DFT results

When ZnSe is calculated with PET-MAD-S 1.6 (machine-learned potential), the bulk modulus is 61 GPa. Experimentally, ZnSe (F-43m) has a bulk modulus of 62.4 GPa. When Al$_5$Ru$_3$Co$_3$Ge (Cmmm) (periodic 2/2 multilayer) is calculated with MACE-MPA-0 (machine-learned potential), the bulk modulus is 198 GPa. When cubic perovskite AlYO$_3$ (Pm$\bar{3}$m) is calculated with PBEsol, the bulk modulus is 216 GPa. Experimentally, AlYO3 (Pnma) has a bulk modulus of 200.4 GPa. When ordered Rb$_{0.5}$K$_{0.5}$BaP (P$\bar{4}$m2) (periodic 1/1 multilayer) is calculated with PBEsol, the bulk modulus is 26 GPa.